First-principles data

When tetragonal Ta5Ge3 (space group #140) is calculated with HSE06+D3, the cell volume per atom is 15.8 Å³/atom. We ran B3LYP on D8m pentavanadium trisilicide and found that its net magnetic moment μ is 0.00 μB/atom. When D024 ZrPd3 (space group P63/mmc) (on the r2SCAN structure) is calculated with RPA (remark: from hcp Zr), the ΔHf is -0.89 eV atom⁻¹. Measurements on it find a formation enthalpy of -337.6 kJ/mol (powder, direct synthesis calorimetry). We ran HSE06+D3 on delafossite silver indium oxide and found that its unit-cell edge length a is 3.255 angstrom and its lattice constant c is 18.810 angstrom. Experimentally, AgInO2 (R-3m) has a = 3.277, c = 18.887 Å (3-layer polytype, powder XRD).